DFT results

| Crystal | Space group | Theory | Calculated band gap [eV] | measured |
|---|---|---|---|---|
| MgF2 | P2/m | HSE06 | 9.2 | MgF2 (P42/mnm): band gap 12.4 eV (reflectance) |
| BiSbSe3 | Pnma | HSE06+D3 | 1.2 | - |